First-principles data

| Compound | Space group | System | Theory | Result | lab value |
|---|---|---|---|---|---|
| NbS2 | - | isolated sheet, +1.5% biaxial strain in its plane | GFN1-xTB (tight binding) | density of states N(E) averaged over approximately E_F ± 0.2 eV 1.244 states/eV per atom; strain energy E_s 2.859 meV per atom; mean normal membrane stress (tension positive) 0.769 N/m | - |
| ReMoS2Se2 | - | isolated sheet, +0.5% biaxial strain in its plane | PBEsol | density of states N(E) averaged over approximately E_F ± 0.2 eV 0.531 states/eV per atom | - |
| ordered Hf0.5Ti0.5O | P-6, no. 174 | - | SevenNet-l3i5 (machine-learned potential) | volume 11.2 Å^3/atom | - |
| Ba3N | P63/mcm | +0.5% uniaxial strain along [0001] | PBE | unit cell dimension a 7.708 angstrom; lattice constant c 7.092 angstrom; mass density 3.877 g/cm^3; mean distance to the closest neighbouring atom 2.740 angstrom; distance from barium to the closest atom in its first coordination shell 2.740 angstrom; longest Ba–neighbour distance in the first coordination sphere 2.740 angstrom | unstrained Ba3N (P63/mcm): a = 7.642, c = 7.05 Å (experimental cell) |